stannite Cu2ZnGeSe4 (space group I-42m, no. 121) (external pressure of 0.5 GPa) was studied in HSEsol, where its computed minimum vertical band gap equals 0.776 eV. Experimentally, Cu2ZnGeSe4 (I-4) at ambient pressure has a band gap of 1.38 eV (powder, diffuse reflectance).

Within HSE06+D3, α-O (space group C2/m, no. 12) (uniaxial strain ∥ [010]: -1%) (remark: doubtful: a reported test of magnetic order or of stability may not show what is said of it) is found to have a total magnetic moment per atom of 1.0 μB/atom.

Within PBEsol, IrCoRhAl4 (space group Amm2) (-1% biaxial strain in the (001) plane) is found to have an average volume per atom of 14 Å³/atom.

Ti3TaCo4Al4 (space group Pmm2, no. 25) ((001) plane strained biaxially by -0.5%) was studied in r2SCAN, where its longest Ta–X distance (X = first-shell neighbor) equals 2.834 Å and its strain along the (001) plane normal equals 0.569 %.